SrLaSn4 (space group P2/m) by r²SCAN → volumetric mass density 6.102 g/cm^3, ⟨d_NN⟩ 3.050 angstrom, length of lattice vector a 4.892 angstrom, lattice constant b 4.738 angstrom, c 8.235 angstrom, β angle of the conventional unit cell 90.16 degrees
Ag2LaYS4 (space group I-4m2) by HSE → theoretical band gap E_g 1.35 eV
orthorhombic CrAsSe (space group Pca21), moments aligned ↑↑↓↓ by M06-SX → max. atomic spin moment m_s 3.329 Bohr magnetons
trigonal Zn3Hg3SSe5 (space group P3m1) by HSE → theoretical minimum direct band gap 0.533 eV
V2MoSe2Te4 (space group P3m1) by r2SCAN+rVV10 → average volume per atom 24.9 A^3/atom
orthorhombic CrTe2 (chromium ditelluride) (space group Pnnm), biaxial ε_∥ = -1%, (001) plane by r²SCAN (remark: not the ground state) → net spin moment 0.00 μB per atom [experiment: unstrained CrTe2 (P-3m1): saturation moment per atom = 0.5667 μB]
trigonal Au7PdNi (space group P-31m) by r²SCAN → volumetric mass density 17.23 g/cm^3, ⟨d_NN⟩ 2.786 angstrom, length of lattice vector a 4.990 angstrom, c 13.80 angstrom, ⟨d⟩ from the Ni site to its 12 NNs 2.796 angstrom
monoclinic Cu7Rh3 (space group Cm) by GGA-PBEsol → ⟨d⟩ from the Rh site to its 12 NNs 2.607 angstrom
orthorhombic Cr2TaTiN4 (space group Pmm2), pressure: 4.5 GPa by GGA-PBEsol → DOS near E_F (about ±0.2 eV) 0.349 states/eV per atom, degree of spin polarisation around E_F -41.58 %, max. atomic spin moment m_s 1.944 Bohr magnetons
tetragonal CoSc4 (space group I4/m) by DFT-LDA → DOS near E_F (about ±0.2 eV) 1.265 states/eV per atom
orthorhombic C3Si (space group Pmma), biaxial ε_∥ = +1.5%, (001) plane by SevenNet-l3i5 (machine-learned potential) (remark: doubtful: it relaxed to a cell whose proportions differ from the given one's by over 8%) → average volume per atom 8.1 A^3/atom
tetragonal Co2RhSc3 (space group I4/mmm), pressure: 1.5 GPa by r²SCAN → net spin moment 0.12 μB per atom
Ti2PtCuAl2 (space group P-6m2), -1.6% uniaxial strain along [1-100] by EAM (force field) → average volume per atom 15.9 A^3/atom
monoclinic Ni7Ta2 (space group C2/m) by EAM (force field) → average volume per atom 11.9 A^3/atom
monoclinic Al2Ga3N3P2 (space group Cm) by GGA-PBEsol → formation energy per atom -0.58 eV/atom
As4Se2S3 (space group C2/c), -1.2% uniaxial strain along [100] by rev-vdW-DF2 → theoretical minimum direct band gap 0.698 eV